Calculations on SrCd2As2 (P-3m1) with GGA-PBEsol yield a cell length a of 4.441 Å, a lattice constant c of 7.337 Å and a crystallographic density Dx of 6.125 g/cm3. In experiments on it, a = 4.46, c = 7.42 Å.
With GGA-PBE, we obtain for CsCl-type RuTi an electronic density of states near the Fermi level (within about 0.2 eV) of 0.255 states/eV per atom and an average band velocity magnitude at EF of 7.034 10⁵ m/s.
Calculations on AlB2-type MgB2 (P6/mmm) (-2.4% (11-20) biaxial strain) with GGA-PBEsol yield a cell length a of 3.014 Å, a lattice constant c of 3.408 Å, a crystallographic density Dx of 2.804 g/cm3, an average nearest-neighbour interatomic distance of 1.968 Å, a shortest bond length from Mg to its first coordination sphere of 2.421 Å and a d_max from Mg to its first coordination shell of 2.456 Å. When unstrained MgB2 (AlB2 type, P6/mmm) is measured, a = 3.084, c = 3.522 Å and the density is 2.55 g/cm³ (theoretical density).
With GGA-PBEsol, we obtain for GaP (-1% (001) biaxial strain) a crystallographic density Dx of 4.207 g/cm3, an average nearest-neighbour interatomic distance of 2.346 Å, a shortest bond length from P to its first coordination sphere of 2.346 Å, a d_max from P to its first coordination shell of 2.346 Å and a strain perpendicular to the (001) plane of 0.862 %. Experimentally, unstrained GaP (zincblende, F-43m) has a density of 4138 kg/m³ (298 K).
Calculations on rock-salt NaF (Fm-3m) (at 3 GPa) with revPBE yield a me* of 0.58 m_0.
With r²SCAN, we obtain for GeSi3 (P3m1) (-1% (0001) biaxial strain) a V/N of 20.3 Å^3/atom.
With WC, we obtain for GaIn2 (Fm-3m) (on the lattice of PtIn2) (remark: doubtful) an average band velocity magnitude at EF of 12.55 10⁵ m/s.
Calculations on Mo3Cu (Pm-3m) with r²SCAN yield an electron-phonon interaction constant lambda of 0.459 and a mean free path of electrons at 300 K of 7.699 nm.
With PET-OMAD-S (machine-learned potential), we obtain for chalcopyrite LiGaTe2 (I-42d) a V/N of 29.3 Å^3/atom.
Calculations on rock-salt HfN (Fm-3m) with LDA yield an electronic density of states near the Fermi level (within about 0.4 eV) of 0.290 states/eV per atom.
Calculations on Ti2CS (P63/mmc) (at 5 GPa) with PET-OMat-S (machine-learned potential) yield a V/N of 12.2 Å^3/atom. As measured, Ti2CS (P63/mmc) at ambient pressure has a volume of 12.49 Å³/atom (diffraction).
With GGA-PBEsol, we obtain for GeS (R3m) (remark: without LO-TO splitting) a highest optical phonon frequency at Γ of 149 cm-1.
With GGA-PBEsol, we obtain for zinc-blende ZnS (F-43m) an isotropic shear modulus μ (Hill approximation) of 34.55 GPa, a Hill-averaged Young's modulus of 90.60 GPa, a c11 of 107.9 GPa, a c12 of 66.10 GPa and a c44 of 48.40 GPa. In experiments on ZnS (F-43m), the shear modulus is 33 GPa (cubic, polycrystal, 293 K), the Young's modulus is 75 GPa (zincblende), the C11 is 104.6 GPa (single crystal, 300 K), the C12 is 64.6 GPa (sphalerite, single crystal, 298 K) and the C44 is 44.83 GPa (zinc blende).
Calculations on VZrC2 (P-6m2) with PET-OMat-S (machine-learned potential) yield a bulk modulus B0 of 190 GPa.
Calculations on GaAl2Sb2As (I-4m2) with BLYP+D3 yield a c13 of 37.93 GPa, a c33 of 81.83 GPa, a c44 of 44.07 GPa, a Poisson's ratio (Hill) of 0.236, a Vickers hardness predicted by an empirical model of 5.093 GPa and a longitudinal sound speed in the polycrystalline material of 4.765 km s⁻¹.
With GGA-PBEsol, we obtain for rock-salt CaSe (Fm-3m) (at 2 GPa) a V/N of 24.5 Å^3/atom.
Calculations on NbIn (Pm-3m) with GGA-PBEsol yield an electronic density of states near the Fermi level (within about 0.4 eV) of 1.058 states/eV per atom, a largest normal-mode wavenumber at the simulation cell's Brillouin-zone center of 207.6 cm-1 and a mixing energy relative to Nb and In in the Im-3m structure of 249.0 meV per atom.
Calculations on fluorite-type NbH2 (Fm-3m) (+1.2% uniaxial strain along [001]) with r²SCAN yield an electronic density of states near the Fermi level (within about 0.2 eV) of 0.322 states/eV per atom, an average band velocity magnitude at EF of 5.597 10⁵ m/s, an isotropically averaged Drude plasma energy of 6.039 eV, an unscreened plasma energy in the basal plane of 5.956 eV, a ħω_p,c of 6.202 eV and a ρ × λ (directional average) of 8.166 10⁻¹⁶ Ω m².
With GGA-PBE, we obtain for Mo3Ni (Pm-3m) a heat of formation of 0.10 eV per atom.
Calculations on rock-salt TiC (Fm-3m) with GGA-PBE yield an electronic density of states near the Fermi level (within about 0.4 eV) of 0.165 states/eV per atom, an isotropically averaged Drude plasma energy of 3.584 eV and a ρ × λ (directional average) of 23.38 10⁻¹⁶ Ω m².
Calculations on TaAs (I41md) with GGA-PBEsol yield a V/N of 17.1 Å^3/atom.
Calculations on Ag (-0.75% (001) biaxial strain) with GGA-PBEsol yield a d_max from Ag to its first coordination shell of 2.873 Å.
With B3LYP, we obtain for MgZn2O3 (I-4m2) (+4.5% uniaxial strain along [001], other dimensions held) a computed band gap of 3.41 eV. In experiments on MgZn2O3 (alloy, P63mc), the band gap is 3.99 eV (film, optical transmission).
With GGA-PBEsol, we obtain for HfGa2 (P6/mmm) (remark: doubtful: the cell is unstable against strain in DFT) a c11 of 163.2 GPa, a c12 of 71.02 GPa, a c13 of 136.5 GPa, a c33 of 89.42 GPa and a c44 of 70.08 GPa.
With r²SCAN, we obtain for AlSb (F-43m) (+4.5% biaxial strain in the (001) plane) a V/N of 30.8 Å^3/atom. Experimentally, unstrained AlSb (F-43m) has a volume of 28.86 Å³/atom (diffraction).
Calculations on Li5Mg3 (Cmmm) with GGA-PBE yield an electronic density of states near the Fermi level (within about 0.4 eV) of 0.456 states/eV per atom, an isotropic shear modulus μ (Hill approximation) of 10.72 GPa, a Hill-averaged Young's modulus of 27.72 GPa, a largest normal-mode wavenumber at the simulation cell's Brillouin-zone center of 354.9 cm-1, a Poisson's ratio (Hill) of 0.293 and a longitudinal sound speed in the polycrystalline material of 5.753 km s⁻¹.
Calculations on zinc-blende ZnSe (F-43m) with GGA-PBEsol yield a computed Eg^dir of 1.242 eV. Experiment gives ZnSe (F-43m) a band gap of 2.67 eV (cubic, 300 K).
With GGA-PBEsol, we obtain for half-Heusler NbRuSb (F-43m) a crystallographic density Dx of 9.141 g/cm3, an average nearest-neighbour interatomic distance of 2.651 Å, a cell length a of 6.122 Å and an average distance from the Nb site to its 4 nearest neighbors of 2.651 Å. As measured, NbRuSb (F-43m) has a = 6.137 Å (experimental value quoted from Evers et al.).
With GGA-PBEsol, we obtain for A15 Mo3Ge (Pm-3n) a bulk modulus B0 of 259 GPa.
Calculations on alpha-quartz SiO2 (P3_121) (+2.4% strain applied along the [0001] axis) with PBE+D3 yield a computed band gap of 5.79 eV. Experiment gives unstrained SiO2 (quartz, P3121) a band gap of 9.0 eV (approximate).
Calculations on MgZn3Te4 (I-42m) with GGA-PBEsol yield a cell length a of 6.166 Å, a lattice constant c of 12.31 Å, a crystallographic density Dx of 5.184 g/cm3 and an average nearest-neighbour interatomic distance of 2.649 Å.
Calculations on ZrLi (Pm-3m) with GGA-PBE yield a V/N of 19.0 Å^3/atom.